double perovskite La2CoMnO6 (P21/c): theory against experiment

Net moment: calculated: PBE+U 0.6 μB/atom; hybrid DFT (HSE06) 0.6 μB/atom; DFT-PBEsol 0.599 μB/atom; SOGGA 0.6 μB/atom; DFT (r2SCAN) 0.6 μB/atom; DFT-PBE 0.6 μB/atom; r2SCAN+U 0.6 μB/atom | experiment: 0.568 μB (saturation moment per atom, powder, 5 K, vibrating-sample magnetometry at 5 T)
Electronic dielectric constant: calculated: r2SCAN+U and PBEsol+U 7.92; hybrid DFT (HSE06) 5.87; r2SCAN+U shifted to the HSE06 gap 5.86 | experiment: 4.9 (monoclinic ordered double perovskite, ceramic, 300 K, infrared reflectivity fit)
Static dielectric constant: calculated: r2SCAN+U and PBEsol+U 25.4 | experiment: 15.84 (monoclinic ordered double perovskite, ceramic, 300 K, infrared reflectivity fit)